Formula & Symmetry & System & Method & Remark & Result & experimental value \\
\hline
NbPt3 & I4/mmm & - & HSEsol & - & DOS near E$_{F}$ (about ±0.4 eV) 0.370 states/eV per atom & - \\
Pb2CdSeTe2 & P3m1 & (11-20) surface, 10.9 Å film & MS1 & - & ionisation energy 4.94 eV & - \\
Sn3Ge2 & Cm & Si substituting for Ge (next to 4 Ge and 4 Sn), 8.33% Si & DFT (LDA) & - & DOS near E$_{F}$ (about ±0.4 eV) 0.416 states/eV per atom & - \\
K$_{2}$MnI$_{6}$ & Fm$\bar{3}$m & - & DFT-HSE06 & - & magnetic moment 0.33 μ_B/atom & - \\
V$_{2}$MoB$_{6}$ & P6/mmm & neutral vanadium-site vacancy, 54-site supercell & r²SCAN+SOC & - & DOS near E$_{F}$ (about ±0.4 eV) 0.381 states/eV per atom & - \\
Rb$_{2}$PoBr$_{6}$ & Fm$\bar{3}$m & - & DFT-PBEsol & - & formation energy per atom -1.25 eV atom⁻¹ & - \\
Fe$_{3}$Ge & Fm$\bar{3}$m & - & DFT (LDA) & - & DOS near E$_{F}$ (about ±0.4 eV) 0.937 states/eV per atom; degree of spin polarisation around E$_{F}$ -0.65 %; largest on-site spin moment 2.534 μB & Fe3Ge (Pm-3m): ordered moment 2.2 μB (for Fe, by magnetisation measurements) \\
GeSe2 & I-42d & I substituting for Se, 1 in 32 & DFT-HSE06 & - & ΔE$_{sub}$ 1.30 eV & - \\
Sc$_{2}$BiO$_{2}$ (101) surface & I4/mmm & 10.5 Å thick film & HSE12 & doubtful & work function Φ 2.56 eV & - \\
RuRh$_{2}$Al$_{3}$ & P4/mmm & - & GAM & - & DOS near E$_{F}$ (about ±0.4 eV) 0.337 states/eV per atom & - \\
Zr6C2N & - & (101) film, about 10 Å thick ({301} on the underlying tetragonal axes), with Ge for the outermost C & DFT-r2SCAN & - & work function Φ 4.77 eV & - \\
Ag$_{2}$CuSbS$_{4}$ & I$\bar{4}$2m & substitutional chlorine impurity at the sulfur site, 1 out of 16 & DFT (LDA) & doubtful: it includes the strain energy of another functional's geometry & ΔE$_{sub}$ -0.87 eV & - \\
ZnSnGe2O7 & C2 & neutral Zn-on-Ge antisite, 33-atom cell, from the pure elements & DFT-PBEsol & - & formation enthalpy 4.79 eV & - \\
Ga$_{8}$As$_{5}$Sb$_{3}$ & P$\bar{4}$ & - & DFT-HSE06 & - & computed widest gap in the density of states around E$_{F}$ 0.940 eV; computed E$_{LUMO}$ − E$_{HOMO}$ 0.940 eV & - \\
InBiO$_{4}$ & Cmmm & - & DFT-HSE06 & - & computed widest gap in the density of states around E$_{F}$ 1.009 eV; computed E$_{LUMO}$ − E$_{HOMO}$ 0.983 eV & - \\
MnFeSi$_{2}$ & Fm$\bar{3}$m & substitutional copper impurity at the manganese site, 1 out of 8 & DFT-r2SCAN & - & unit cell dimension a 5.503 angstrom; doped-site bond distance d$_{avg}$, averaged over the 8 nearest neighbours 2.478 angstrom; lattice volume change on a per-atom basis 0.852 % & - \\